compound & symmetry & case & method & remark & average volume per atom [Å^3/atom] & experiment \\
\hline
PdNiGeSi & No. 31 & ε$_{biax}$ = -0.8% in the (001) plane & CHGNet 0.3.0 (machine-learned potential) & - & 14 & - \\
ordered Ge$_{0.75}$Sn$_{0.25}$ & No. 156 & - & PET-OMAD-S (machine-learned potential) & - & 26 & - \\
fluorite TiO$_{2}$ & - & - & vdW-DF-C09 & - & 9 & TiO2 (P42/mnm): volume = 10.41 Å³/atom (diffraction) \\
BaNi2Si2O8 & P-3m1 & - & PBE+U & - & 16 & - \\
Ba$_{2}$TiPbO$_{6}$ & No. 38 & - & PBE & - & 15 & - \\
γ-GaSe & No. 160 & - & optB88-vdW & - & 26 & GaSe (P63/mmc): volume = 24.13 Å³/atom (diffraction) \\
δ-HAlO$_{2}$ & No. 31 & - & PET-MAD-S 1.6 (machine-learned potential) & - & 7 & volume = 7.05 Å³/atom (diffraction) \\
IrCo$_{2}$Pt & No. 119 & ε$_{biax}$ = -1% in the (100) plane & PBEsol & - & 12 & - \\
Pb & No. 227 & at a pressure of 1.5 GPa & LDA & - & 38 & Pb (Fm-3m) at ambient pressure: volume = 30.32 Å³/atom (diffraction) \\
Sc$_{2}$AlN$_{3}$ & No. 164 & uniaxially strained by +0.8% along [0001] & r²SCAN & - & 10 & - \\
ordered Ga$_{0.75}$Al$_{0.25}$As & No. 25 & ε$_{biax}$ = -1% in the (100) plane & PBE & - & 24 & - \\
SrAl2TiO6 & R32 & at 7.5 GPa & rSCAN & - & 10 & - \\
TaVO$_{5}$ & No. 107 & - & SevenNet-0 (machine-learned potential) & - & 18 & TaVO5 (Pnma): volume = 16.19 Å³/atom (diffraction) \\
KAlHf$_{2}$O$_{6}$ & No. 123 & - & PBE & - & 13 & - \\
MgMnF$_{4}$ & No. 65 & - & PBEsol & - & 12 & - \\
Rb$_{2}$PdF$_{6}$ & No. 225 & ε$_{biax}$ = -1% in the (001) plane & rev-vdW-DF2 & - & 17 & unstrained Rb2PdF6 (Fm-3m): volume = 17.48 Å³/atom (diffraction) \\
ordered MoS$_{1.5}$Se$_{0.5}$ & No. 25 & ε$_{biax}$ = +2.4% in the (010) plane & GFN1-xTB (tight binding) & doubtful: it relaxed to a cell whose proportions differ from the given one's by over 8% & 19 & - \\
marcasite FeTe2 & Pnnm & -1% uniaxial strain along [010] & PBE & - & 21 & unstrained FeTe2 (Pnnm): volume = 21.44 Å³/atom (diffraction) \\
GaAl$_{6}$P$_{7}$ & No. 160 & - & MACE-MPA-0 (machine-learned potential) & - & 21 & - \\
AlZnInO$_{4}$ & No. 160 & - & PBE & - & 12 & - \\
CuZn$_{3}$O$_{4}$ & No. 156 & - & MACE-MPA-0 (machine-learned potential) & - & 12 & - \\
In2PAs & I-42d & - & PBEsol & - & 27 & - \\
CaAl2Si2 & P-3m1 & - & WC & - & 21 & volume = 21.11 Å³/atom (diffraction) \\
KCdSb & No. 129 & ε$_{biax}$ = +2% in the (001) plane & PET-OMat-S (machine-learned potential) & - & 34 & - \\